Computed values

## Br2INaO2 (space group Cmcm)
HSE06@PBE results
calculated lowest direct band-gap energy E_dir: 3.010 eV

## Pb4S5Sn (space group I4/mmm)
HSE06 results
calculated lowest direct band-gap energy E_dir: 0.495 eV

## HfSSe (space group P-3m1), -1.5% (0001) biaxial strain
PBEsol0 results
calculated lowest direct band-gap energy E_dir: 2.306 eV

## GeMgO3 (space group C2/m)
GW (G0W0@PBE) results
calculated lowest direct band-gap energy E_dir: 4.984 eV
experiment: GeMgO3 (Pbca): optical gap = 5.68 eV (polycrystal, 295 K, diffuse reflectance)

## Ga2AlP3 (space group P3m1)
GLLB-SC results
calculated lowest direct band-gap energy E_dir: 3.122 eV

## ordered Ge0.5Si0.5O2 (space group P21), -0.75% (001) biaxial strain
HSE06@PBE results
calculated lowest direct band-gap energy E_dir: 5.928 eV

## TiO2 (space group P42/nmc), on the lattice of ZrO2
HSE06 results
calculated lowest direct band-gap energy E_dir: 3.480 eV
experiment: unstrained TiO2 (anatase, I41/amd): smallest direct gap = 3.98 eV (experiment quoted from earlier work)

## ordered AgGa0.5Al0.5O2 (space group C2/m), using the Na2GaAlO4 cell parameters
HSE06@PBE results
calculated lowest direct band-gap energy E_dir: 2.858 eV

## ordered Ba0.5Ca0.5SnO3 (space group Imm2)
HSE06@PBE results
calculated lowest direct band-gap energy E_dir: 3.311 eV

## ordered Cd0.2Zn0.8S0.8Te0.1Se0.1 (space group Pm), [100] axis strained uniaxially by +0.75%
HSE06@PBE results
calculated lowest direct band-gap energy E_dir: 1.517 eV

## S2W, 2D sheet, -1% in-plane biaxial strain
HSE06 results
calculated lowest direct band-gap energy E_dir: 2.588 eV

## SiO2 (space group P213)
PBE0 results
calculated lowest direct band-gap energy E_dir: 8.229 eV
experiment: SiO2 (P42/mnm): optical gap = 8.75 eV (single crystal, 290 K, optical absorption threshold)

## Ge2N2O (space group Cmc21), [010] axis strained uniaxially by +2%
HSE06@PBE results
calculated lowest direct band-gap energy E_dir: 4.197 eV

## CdS3Zn2 (space group P3m1)
GW (G0W0@PBE) results
calculated lowest direct band-gap energy E_dir: 2.517 eV

## HgZnSe2 (space group P-3m1)
r2SCAN+rVV10 results
calculated lowest direct band-gap energy E_dir: 0.684 eV

## O4WZn (space group P2/c), strained +1.5% in shear between [100] and [010]
HSE06@PBE results
calculated lowest direct band-gap energy E_dir: 4.681 eV